First-principles data

[PET-MAD-S 1.6 (machine-learned potential)] TiNbSi2 (Amm2): E_form = -0.75 eV atom⁻¹
[r2SCAN meta-GGA] Pd2LaMgSi (I-4m2), at the lattice parameters of MgLaPd2Ga: average nearest-neighbor distance = 2.721 Å, average distance from the Si site to its 8 nearest neighbors = 2.755 Å
[PBEsol+D3(BJ)] chalcopyrite MgSiAs2: calculated energy band gap = 0.95 eV [expt.: band gap = 1.83 eV]
[vdW-DF3-opt2] ScTiNi4Al2 (P4/mmm): average volume per atom = 13.0 Å³ per atom
[r2SCAN meta-GGA] AlIn3N4 (R3m): E_form = -0.37 eV atom⁻¹
[r2SCAN meta-GGA] Y2GeO5 (Cmc21), at the lattice parameters of Bi2GeO5: frequency of the lowest Γ-point optical mode (negative values denote imaginary frequencies) = 57.59 cm-1, average high-frequency dielectric constant = 3.558, n_avg (long-wavelength limit, mean over directions) = 1.886 [expt.: unstrained Y2GeO5 (phase not stated): refractive index = 1.848]
[r2SCAN+rVV10+SOC] In4AlAs2Sb3 (Imm2) (remark: doubtful: it includes the strain energy of another functional's geometry): E_form = -0.26 eV atom⁻¹
[r2SCAN meta-GGA] MoNa2O2S2 (C2/c): calculated energy band gap = 2.22 eV